r²SCAN+U run on tetragonal Rh₂MoO₆ (P4₂/mnm, tetragonal) finished: volume = 10.7 Å³ per atom [lab value: volume 10.68 Å³/atom (diffraction)]
DFT (r2SCAN) run on orthorhombic Ag₂Te₃O₈ (P2₁2₁2₁, orthorhombic) finished: volume = 14.9 Å³ per atom
r²SCAN+rVV10 run on Ta37Se30 (Pm), no spin finished: volume = 20.2 Å³ per atom
DFT (r2SCAN) run on monoclinic Mn₇Ge₄ (Cm, monoclinic) finished: volume = 15.1 Å³ per atom
DFT (r2SCAN) run on RaIrO3 (Pnma) finished: volume = 15.5 Å³ per atom
r²SCAN+U+rVV10 run on monoclinic Cu₅Al₅SiO₁₂ (Pm, monoclinic) finished: volume = 9.8 Å³ per atom
hybrid DFT (HSE06) run on Cd2SiO3F2 (Cmc21) finished: volume = 12.6 Å³ per atom
HSE06+D3 run on rhombohedral Pt₂BP₇F₂₄ (R3m, rhombohedral) finished: volume = 16.6 Å³ per atom
HSE06+D3 run on rhombohedral Sb₂Se₃ (R3̄m, rhombohedral) finished: volume = 25.4 Å³ per atom [lab value: Sb2Se3 (Pnma): volume 27.09 Å³/atom (diffraction)]
DFT (r2SCAN) run on monoclinic Co₂PtGe₄As₂ (P2₁/c, monoclinic) finished: volume = 16.1 Å³ per atom
DFT (r2SCAN) run on cubic HfZn₃ (Pm3̄m, cubic) finished: volume = 16.0 Å³ per atom
HSEsol run on triclinic Mg₂₀BeSe₂₀S (P1, triclinic) finished: volume = 25.2 Å³ per atom
DFT (r2SCAN) run on Nb2SiTe4 (P21/c) finished: volume = 27.5 Å³ per atom
r²SCAN+rVV10 run on monoclinic La₂MgSnO₆ (P2₁/c, monoclinic) finished: volume = 12.8 Å³ per atom
DFT (r2SCAN) run on BaLaAlTiO6 (F-43m) finished: volume = 11.8 Å³ per atom
DFT (r2SCAN) run on LuNb4O8 (P-6m2) finished: volume = 13.0 Å³ per atom